Calculated properties

* YSc₃Al₃N₇ (R3m), (0001) biaxial strain, ε = +2.4%: DFT (PBEsol) cell volume per atom 10.8 A^3/atom
* ordered Na₀.₅Li₀.₅Cl₀.₅Br₀.₅ (R3m), external pressure of 1.5 GPa: DFT (PBE) (remark: without LO-TO splitting) top zone-centre optical mode 304 cm-1
* DyFe₆Ge₆ (Cmcm): DFT (PBE) lattice constant a 8.167 Å, b 17.69 Å, lattice constant c 5.112 Å; vs experiment: a = 8.119, b = 17.67, c = 5.119 Å (single crystal, 250 K, single-crystal X-ray diffraction, on the paper's own axes)
* NbTi₃C₄ (Pmmm), (001) biaxial strain, ε = +2.4%: DFT (PBEsol) (remark: doubtful: the k-mesh, or the interpolation on it, may be too coarse) N(E) within ~0.2 eV of E_F 0.258 states/eV per atom
* LaCu2Sn2 (P4/nmm), +4.5% uniaxial strain along [001]: PET-MAD-S 1.6 (machine-learned potential) cell volume per atom 21.6 A^3/atom; vs experiment: unstrained LaCu2Sn2 (P4/nmm): volume 20.94 Å³/atom (diffraction)
* TiSi₅N₈ (I4̄), external pressure of 9 GPa: DFT (LDA) (remark: doubtful) hole effective mass (harmonic mean over directions) 1.551 mₑ
* A7 antimony: DFT (PBE) cell volume per atom 31.5 A^3/atom; vs experiment: volume 29.99 Å³/atom (78 K, diffraction)
* Ti3C2Ge (P63/mmc): DFT (PBE) N(E) within ~0.4 eV of E_F 0.307 states/eV per atom
* Tl₂TeCl₆ (Fm3̄m), uniaxially strained by +1% along [001]: DFT (PBE) hole effective mass (harmonic mean over directions) 4.996 mₑ
* LiNbO3-type magnesium metasilicate: DFT (PBE) electron effective mass m* 0.43 mₑ
* Pt₂MnGa (Fm3̄m): DFT (PBEsol) net spin moment 1.02 μB per atom
* cubic perovskite magnesium titanate: DFT (PBE) cell volume per atom 11.3 A^3/atom; vs experiment: MgTiO3 (R-3): volume 10.25 Å³/atom (diffraction)
* HfMo₂N₃ (P6̄m2): SevenNet-l3i5 (machine-learned potential) bulk elastic modulus 296 GPa
* CaNi₂O₄ (I4₁/a), (001) biaxial strain, ε_∥ = +3.6%, ε_⊥ = 0: DFT (PBEsol) net spin moment 0.29 μB per atom
* ordered Hf₀.₇₅Ti₀.₂₅Se₂, 2D slab, -0.5% in-plane uniaxial strain perpendicular to the shortest lattice vector: GLLB-SC computed E_gap 0.76 eV
* IrCoSi₂ (P2₁): SevenNet-0 (machine-learned potential) cell volume per atom 12.4 A^3/atom